First-principles data

With LAK, we obtain for La2AlRuO6 [P4/mmm] a mean atomic volume of 12.0 Å3/atom. Calculations on zinc-blende ZnO (-0.5% (111) biaxial strain) with LDA+U yield a mean atomic volume of 10.7 Å3/atom. Experiment gives unstrained ZnO (P63mc) a volume of 11.80 Å³/atom (diffraction).